Benchmark for KLuMo2O8 (Pbcn)

Volume
- calculated, r2SCAN meta-GGA: 15.21 Å³/atom
- experiment: 14.95 Å³/atom (100 K, diffraction)